DFT results

- GaInP2 (P3m1, trigonal), neutral P antisite on the In site (P_In), 36-atom cell, μi = μi(pure element): r²SCAN+D4 formation energy 2.13 eV
- C2/c clinoferrosilite (iron(II) metasilicate), (001) surface plane, t_film = 9.9 Å: DFT-LDA (remark: doubtful: it includes the strain energy of another functional's geometry) surface energy 1.74 J/m2
- ZnMgGe2O6 (R3, rhombohedral), neutral O-site vacancy (V_O) (4-fold site), 40-atom cell, μi = μi(pure element): DFT (PBEsol) formation energy 4.73 eV
- gold (Au) (Im-3m, cubic), (110) surface plane, t_film = 6.9 Å: DFT (PBEsol) (remark: doubtful) density of states within about 0.2 eV of the Fermi level 0.309 states/eV per atom
- ZnMgO2 (P3m1, trigonal), neutral Mg-site vacancy (V_Mg) (site 2 of 3), 36 atoms per supercell: DFT (PBEsol) mean outward shift of the defect site's first shell of neighbours 0.290 Å, largest shift of a host atom 0.310 Å
- Si3C2Ge (I-4m2, tetragonal): DFT (PBE) volume 13.4 Å³/atom
- Cu3Pt (Pm-3m): MEAM (force field) volume 12.7 Å³/atom
- ScTiB4 (Immm): DFT (PBE) volume 9.3 Å³/atom
- NbAs (I41md), (100) surface, 3.4 Å film: AM05 work function 4.79 eV
- FeMgClI2Br, atomically thin sheet: DFT (PBEsol) (remark: doubtful) energy of mixing from MgFeClBr3 and MgFeClI3 as such sheets -7.582 meV/atom
- Sn2Hg2CaSr3 (P-4m2, tetragonal): BLYP volume 33.7 Å³/atom
- GaIn2P3 (P3m1, trigonal), (11-20) surface plane, t_film = 4.1 Å: DFT (PBEsol) calculated band gap 1.77 eV
- GST-124 (GeSb2Te4) (R3m, rhombohedral), atomically thin sheet, number of layers: 1: rVV10 cleavage energy 0.47 J/m2
- AlGaPAs (Cm): GFN1-xTB (tight binding) highest zone-centre vibration of the computed cell 387.9 cm⁻¹, energy of mixing from Ga2PAs and Al2PAs in the P3m1 structure -38.02 meV/atom
- delta-gallium monoselenide, atomically thin sheet, number of layers: 1: HSE06+D3(BJ) ionization potential 6.39 eV [experiment: GaSe (phase not stated): ionisation energy = 5.4 eV]
- Ta4N5 (I4/m, tetragonal): DFT (PBE) lattice constant a 6.892 Å, lattice constant c 4.295 Å, density 12.92 g/cm³, mean distance to the nearest neighbour 2.117 Å, shortest distance between two atoms 2.086 Å [experiment: a = 6.835, c = 4.272 Å]
- lithium niobite (LiNbO2), neutral O-site vacancy (V_O), 32-atom cell, μi = μi(pure element): DFT (PBEsol) formation energy 5.87 eV
- rhombohedral tetraaluminium tricarbide (R-3m, rhombohedral), (11-20) surface plane, t_film = 5.0 Å: DFT (PBEsol) mean distance to the nearest neighbour 1.953 Å, distance between the film's outermost nuclei 3.527 Å, shortest distance between two atoms 1.925 Å
- ZrHfSe4 (P21/m, monoclinic): PBE+D3(BJ) lattice constant a 8.834 Å, lattice constant b 3.734 Å, lattice constant c 8.845 Å, density 6.680 g/cm³, mean distance to the nearest neighbour 2.671 Å, β of the conventional cell 93.62 °
- CoNi3Al4 (Im-3m): DFT (PBEsol) magnetic moment 0.10 μB/atom
- Ta2AgNa3Sb2O12 (R3, rhombohedral): DFT (PBEsol) electron effective mass 0.47 m_e
- Al2GaN3 (P3m1, trigonal), neutral N-site vacancy (V_N) (next to 4 Al), 24-atom cell, μi = μi(pure element): WC (remark: doubtful: it includes the strain energy of another functional's geometry) formation energy 5.98 eV
- Ta2AsP (Imm2, orthorhombic), (010) surface plane, t_film = 3.4 Å: PET-MAD-S 1.6 (machine-learned potential) surface energy 1.88 J/m2
- calcite-type aluminium orthoborate (R-3c, rhombohedral), Al-site Si (Si_Al), substituted fraction x = 1/8: r2SCAN meta-GGA lattice constant a 4.480 Å, lattice constant c 13.86 Å, mean distance from the doped site to its 6 nearest neighbours 1.993 Å, change in volume per atom 1.444 %